Cd2AsBr (R3m, no. 160), keeping the Hg2AsBr lattice; DFT (LDA); mean distance to the nearest neighbour 2.610 Å; mean distance from the Cd site to its first shell of neighbours 2.548 Å
ZrMnAuIn (P4mm), +2% biaxial strain in the (110) plane; SevenNet-l3i5 (machine-learned potential) (remark: doubtful: it relaxed to a cell whose proportions differ from the given one's by over 8%); energy relative to the unstrained cell 5.813 meV/atom; mean in-plane stress, positive in tension 2.397 GPa
VZrSi4 (P2/c, no. 13); DFT-PBEsol; mean distance from the V site to its 10 nearest neighbours 2.668 Å
zinc-blende GaSb (F-43m), -3% uniaxial strain along [111]; DFT (LDA) (remark: without LO-TO splitting); highest zone-center phonon 234 cm-1 [experimental value: unstrained GaSb (zinc blende, F-43m): highest zone-centre phonon 225.6 cm⁻¹ (Raman scattering)]
In4NiEu (P21/m, no. 11); PBE+U; volume 23.7 Å³/atom
Sc5InN6 (C2/m), +1% biaxial strain in the (100) plane; DFT-PBEsol; energy relative to the unstrained cell 3.024 meV/atom; mean in-plane stress, positive in tension 4.430 GPa
CoFeCrScO6 (R3, no. 146), applied [1-100]–[0001] shear of +2.25%; MACE-MPA-0 (machine-learned potential); energy relative to the unstrained cell 1.424 meV/atom; shear stress 1.915 GPa
rock salt zirconium monosulfide; DFT-PBEsol; volume 17.3 Å³/atom [experimental value: ZrS (P4/nmm): volume 19.88 Å³/atom (diffraction)]
NbAl2SrO6 (P4/mmm, no. 123); MACE-MPA-0 (machine-learned potential); bulk modulus 186 GPa
TiSiO4 (P-3m1); PET-OMat-S (machine-learned potential); volume 20.6 Å³/atom
PtCaSr3O6 (R-3c, no. 167); MACE-MPA-0 (machine-learned potential); volume 14.7 Å³/atom
Al2Ga2P3As (Amm2, no. 38); GW (G0W0 from PBEsol); calculated smallest direct gap 2.153 eV
NbAlPb2O6 (Pmm2, no. 25), biaxial ε∥ = +1.5%, (001) plane; HSE06@PBE; calculated band gap 2.57 eV
ScBCO, sheet; HSE03 (remark: doubtful); ionization potential 4.83 eV
TiHfZn2O6 (C2/m, no. 12); MACE-MPA-0 (machine-learned potential); volume 12.7 Å³/atom
SbGaAlP3 (P3m1); DFT-PBEsol; density of states within about 0.2 eV of the Fermi level 0.311 states/eV per atom
HfSnGe2O8 (I-4), -1.6% uniaxial strain along [001]; SevenNet-l3i5 (machine-learned potential); volume 10.6 Å³/atom
TiHfN2 (P-6m2, no. 187); MS2 (remark: doubtful: it includes the strain energy of another functional's geometry); formation energy -1.69 eV/atom
RhMn (Pm-3m, no. 221); DFT (LDA); density of states within about 0.2 eV of the Fermi level 0.838 states/eV per atom; mean Fermi velocity 3.873 10⁵ m/s; spin polarisation near the Fermi level 73.83 %; largest spin moment on one atom 3.354 μB [experimental value: RhMn (tetragonal CuAu (L1_0) type, P4/mmm): ordered moment 2.3 μB (for Mn, 77 K, neutron diffraction)]
Ge2SSe, free-standing 2D crystal; DFT-PBE; ionization potential 4.97 eV
Sc3InN4 (C2/c); DFT-PBEsol; density 5.497 g/cm³; mean distance to the nearest neighbour 2.209 Å; lattice constant a 6.389 Å; lattice constant b 12.80 Å; lattice constant c 5.521 Å; β of the conventional cell 125.1 °
Ta3Al3N8 (R-3m, no. 166); PET-OMAD-S (machine-learned potential); bulk modulus 229 GPa
Al2TiHf3C2 (P3m1, no. 156); LAK (remark: doubtful: it includes the strain energy of another functional's geometry); formation energy -0.74 eV/atom
Zn2SeTe, sheet; DFT-PBEsol; mean distance to the nearest neighbour 2.589 Å; height between the outermost atoms 3.556 Å; lattice constant a 3.661 Å; lattice constant b 7.464 Å; mean distance from the Zn site to its 5 nearest neighbours 2.687 Å